Relaxed structures from a DFT study of InP (F-43m) with N on 3.12% of the P sites (6.1×10²⁰ cm⁻³); periodic array of neutral dopants, at the undoped r2SCAN+rVV10 lattice

They can include metastable forms, forms that only their symmetry keeps from distorting, and reference structures, such as a clean host or a free molecule. Many lattices were held, and may come from another functional.

A doped cell (32 In, 1 N and 31 P atoms), relaxed in r2SCAN on the undoped crystal's lattice:
64
Lattice="11.7714 0 0 0 11.7714 0 0 0 11.7714" pbc="T T T"
P 1.473 1.473 1.471
P 7.36 1.475 1.469
P 4.411 4.411 1.473
P 10.309 4.412 1.468
P 1.475 7.361 1.469
P 7.36 7.359 1.471
P 4.412 10.309 1.468
P 10.308 10.308 1.473
In 8.833 5.887 2.943
In 5.887 8.832 2.942
In 2.945 0.003 2.951
In 8.858 0.012 2.969
In 0.002 2.943 2.951
In 5.861 2.936 2.97
In 2.936 5.861 2.969
In 0.011 8.859 2.969
P 7.357 4.411 4.419
P 4.411 7.357 4.419
P 10.309 7.362 4.419
P 7.362 10.309 4.418
P 4.358 1.479 4.472
P 10.36 1.468 4.472
P 1.479 4.358 4.471
P 1.469 10.36 4.472
In 5.879 0.002 5.886
In 8.839 2.943 5.885
In 0.002 5.878 5.886
In 5.861 5.861 5.894
In 2.944 8.838 5.886
In 8.86 8.86 5.892
In 0.175 0.174 6.057
In 2.772 2.774 6.056
N 1.473 1.475 7.355
P 7.359 1.473 7.356
P 4.358 4.357 7.351
P 10.36 4.356 7.361
P 1.474 7.358 7.356
P 7.361 7.36 7.355
P 4.357 10.36 7.361
P 10.361 10.36 7.351
In 2.773 0.175 8.655
In 0.175 2.772 8.656
In 8.838 0.002 8.827
In 5.879 2.943 8.827
In 2.945 5.879 8.827
In 8.859 5.86 8.818
In 0.003 8.838 8.827
In 5.861 8.859 8.818
P 4.356 1.468 10.241
P 10.361 1.478 10.239
P 1.469 4.358 10.241
P 1.478 10.361 10.24
P 7.362 4.411 10.292
P 4.412 7.362 10.292
P 10.309 7.356 10.294
P 7.357 10.307 10.294
In 5.861 0.012 11.742
In 8.86 2.937 11.742
In 0.012 5.861 11.743
In 2.938 8.859 11.741
In 0.003 0.003 11.762
In 2.944 2.944 11.763
In 5.888 5.886 11.769
In 8.832 8.831 11.77
